1. monoclinic copper germanium sulfide: PET-OMat-S+D3(BJ) (machine-learned potential) ΔE_f -0.39 eV/atom [experiment: formation enthalpy -213.7 kJ/mol, or -0.3691 eV/atom (298 K, EMF)]
2. SrPb3 in Pm-3m, ε_biax = +2% in the (111) plane: PBEsol (remark: doubtful) mean Fermi velocity ⟨v_F⟩ 5.263 10⁵ m/s
3. Mg3Na2P2S in P4/mmm, -1.6% biaxial strain in the (001) plane: PBEsol computed energy band gap 0.00 eV
4. Ba2ZrPbO6 in I4/m: HSE06@PBE computed energy band gap 3.84 eV
5. Ni2In-type magnesium stannide: PBEsol (remark: doubtful) N(E) within ~0.2 eV of E_F 0.351 states/eV per atom, in-plane Drude plasma frequency 5.829 eV
6. Re2S3Te in Pmn21: r²SCAN+rVV10 N(E) within ~0.4 eV of E_F 0.745 states/eV per atom
7. SnSiGe2O8 in P-1, ε_biax = -0.5% in the (001) plane: BLYP hole conductivity effective mass (directional harmonic mean) 1.477 m_e, energy relative to the unstrained structure 0.671 meV atom⁻¹, average in-plane normal stress (+ tensile, − compressive) -1.699 GPa
8. MgZnGe4O10 in Amm2: rigid-ion Morse (force field) Voigt–Reuss–Hill shear modulus 88.46 GPa, Young's modulus (Voigt–Reuss–Hill average) 229.1 GPa, Poisson's ratio (Voigt–Reuss–Hill average) 0.295, polycrystalline longitudinal elastic wave velocity v_l 7.622 km s⁻¹, transverse elastic wave velocity in the polycrystal 4.108 km s⁻¹, Debye temperature derived from elastic moduli 619.7 K
9. BaSb2 in P21/m, -1.2% uniaxial strain along [001]: PET-MAD-S 1.6 (machine-learned potential) (remark: doubtful: it relaxed to a cell whose proportions differ from the given one's by over 8%) energy relative to the unstrained structure 0.286 meV atom⁻¹, longitudinal stress in uniaxial tension (+) or compression (−) -0.231 GPa
10. CsTi2P2 in I4/mmm: PET-OMat-S (machine-learned potential) bulk modulus B_0 31 GPa
11. IGZO in Imma: SevenNet-0 (machine-learned potential) atomic volume 12.1 Å³ per atom
12. KBiO2 in R-3m, at 5 GPa: PBE volumetric strain -6.223 %
13. CdI2-type ferrous bromide, ε_[11-20] = +1%, uniaxial: rev-vdW-DF2 N(E) within ~0.2 eV of E_F 0.959 states/eV per atom, mean Fermi velocity ⟨v_F⟩ 1.204 10⁵ m/s, spin polarisation in the vicinity of the Fermi level -100 %, largest local spin magnetic moment μ_spin 3.453 μ_B, energy relative to the unstrained structure 0.435 meV atom⁻¹, longitudinal stress in uniaxial tension (+) or compression (−) 0.559 GPa [experiment: unstrained FeBr2 (P-3m1): ordered moment 4.2 μB (for Fe, 4.2 K)]
14. TaNiAl in Cmmm: WC N(E) within ~0.2 eV of E_F 0.782 states/eV per atom
15. SnGe7 in P-43m: GFN1-xTB (tight binding) (remark: without LO-TO splitting) highest-frequency Γ mode without LO–TO splitting 230 cm⁻¹ [experiment: Ge0.875Sn0.125 (alloy, diamond cubic, biaxially strained, Fd-3m): highest zone-centre phonon 291.1 cm⁻¹ (film, 300 K, Raman spectroscopy)]
16. Ga2NP in P3m1: AM05 atomic volume 15.8 Å³ per atom
17. Na2CaSe2 in Ibam: mBJ (remark: doubtful) hole conductivity effective mass (directional harmonic mean) 1.465 m_e
18. rock-salt tin monoselenide in Fm-3m, ε_biax = +1% in the (001) plane: PBE atomic volume 28.2 Å³ per atom [experiment: unstrained SnSe (Fm-3m): volume 27.27 Å³/atom (diffraction)]
19. SrMgSe2 in R-3m, +0.75% biaxial strain in the (0001) plane: PBEsol+D3 (remark: without LO-TO splitting) highest-frequency Γ mode without LO–TO splitting 259 cm⁻¹
20. Ge2MnTe4, sheet: LDA (remark: doubtful) E_vac − E_F 4.93 eV
21. Ga7P5As2 in R3m, +3% biaxial strain in the (10-10) plane: revPBE+D3 atomic volume 22.6 Å³ per atom
22. InBeN in P21/c, in the LiBeN lattice: HSEsol computed energy band gap 0.00 eV
23. Sr4VFe8O17 in C2: r2SCAN largest local spin magnetic moment μ_spin 4.100 μ_B
24. Ti2CO2 in I-4m2: PBE a 3.275 angstrom, c-axis lattice parameter 13.30 angstrom, ρ_calc 3.253 g cm⁻³, avg. NN distance r_NN 1.885 angstrom, distance from oxygen to the closest atom in its first coordination shell 1.844 angstrom, distance from oxygen to the furthest atom in its first coordination sphere 1.844 angstrom
25. NbSnS4, 2D sheet: r²SCAN+SOC N(E) within ~0.2 eV of E_F 0.392 states/eV per atom
26. InAlO3 in Pm-3m: SevenNet-l3i5 (machine-learned potential) lowest zone-center optical phonon frequency (negative if imaginary) -181.2 cm⁻¹
27. Rb3Sr in Pm-3m: PBEsol ΔE_f 0.13 eV/atom
28. Ge2SSe, 2D sheet: PBEsol lowest zone-center optical phonon frequency (negative if imaginary) 74.09 cm⁻¹
29. hexagonal cadmium sulphide: PBE+D3(BJ) atomic volume 25.2 Å³ per atom [experiment: volume 25.12 Å³/atom (diffraction)]
30. tetragonal K2SnBr6 in P4/mnc: PET-OMAD-S (machine-learned potential) relative energy vs. the Fm-3m polymorph -8.99 meV atom⁻¹
31. aluminium chloride in C2/m: r²SCAN+D3(BJ)-ATM computed energy band gap 5.86 eV
32. VO2 in Pnnm, on the lattice of MnO2: LDA computed energy band gap 0.00 eV [experiment: unstrained VO2 (phase not stated): optical gap 0.6 eV (semiconducting low-temperature phase, approximate, gradual absorption edge, optical absorption)]